First-principles data

The Ni_Pd defect in Y3PdAg2 [P4/mmm] (on 1 of 4 sublattice sites) was studied in hybrid DFT (HSE06), where its density of states within about 0.4 eV of the Fermi level equals 0.592 states/eV per atom.
Within DFT (PBEsol), IrNi5 [C2/m] is found to have a bulk modulus of 243 GPa.
The Ag_Ru defect in HfRuCo2B [P2/m] (on 1 of 6 sublattice sites) was studied in MACE-MPA-0 (machine-learned potential), where its substitution energy equals 1.87 eV.
The Cu_Ga defect in orthorhombic LaGaO3 (on 1 of 8 sublattice sites) was studied in PBE0 (remark: doubtful), where its calculated widest gap near the Fermi level equals 3.345 eV. Measurements on undoped LaGaO3 (Pnma) find a band gap of 4.4 eV.